DFT results

Au2S in Pn-3m; WC; mean atomic volume 24.3 Å^3/atom; vs measured: volume = 21.09 Å³/atom (diffraction)
CaF2-type cobalt disilicide, at 20 GPa; MACE-MPA-0 (machine-learned potential); mean atomic volume 11.9 Å^3/atom; vs measured: CoSi2 (Fm-3m) at ambient pressure: volume = 12.87 Å³/atom (diffraction)
aluminium phosphate (AlPO4) in I-4, #82; SCAN; mean atomic volume 15.3 Å^3/atom; vs measured: AlPO4 (P3121): volume = 12.89 Å³/atom (diffraction)
Ti2CN in P4/mmm, #123; GGA-PBEsol; mean atomic volume 9.6 Å^3/atom
RuRh in P4/mmm, #123; SCAN; mean atomic volume 13.3 Å^3/atom
L21 ZrCu2Al; r²SCAN; mean atomic volume 14.9 Å^3/atom
BAlN2 in P3m1, #156; PET-MAD-S 1.6 (machine-learned potential); mean atomic volume 8.2 Å^3/atom
rock-salt HfC in Fm-3m, at 4 GPa; GGA-PBE; mean atomic volume 12.4 Å^3/atom
Heusler LiIrGa2; PET-OMAD-S (machine-learned potential); mean atomic volume 13.6 Å^3/atom; vs measured: volume = 13.53 Å³/atom (diffraction)
α-MoB2 in P6/mmm, at 5 GPa; DFT-LDA; mean atomic volume 8.3 Å^3/atom; vs measured: MoB2 (P6/mmm) at ambient pressure: volume = 8.36 Å³/atom (diffraction)
rutile ruthenium(IV) oxide, +1% uniaxial strain along [001]; r²SCAN; mean atomic volume 10.4 Å^3/atom; vs measured: unstrained RuO2 (P42/mnm): volume = 10.46 Å³/atom (diffraction)
Rb in Im-3m; PBEsol+SOC; mean atomic volume 86.2 Å^3/atom; vs measured: volume = 87.10 Å³/atom (5 K, diffraction)
TaWN in P3m1, #156; GGA-PBE; mean atomic volume 13.0 Å^3/atom
Ta2AsP in P-6m2; GGA-PBE; mean atomic volume 16.8 Å^3/atom
ordered Sc0.5Ga0.5N in R-3m, #166, +1% biaxial strain in the (0001) plane; GGA-PBEsol; mean atomic volume 10.4 Å^3/atom
α-germanium telluride, +2% biaxial strain in the (0001) plane; GGA-PBEsol; mean atomic volume 26.8 Å^3/atom; vs measured: unstrained GeTe (Fm-3m): volume = 27.27 Å³/atom (diffraction)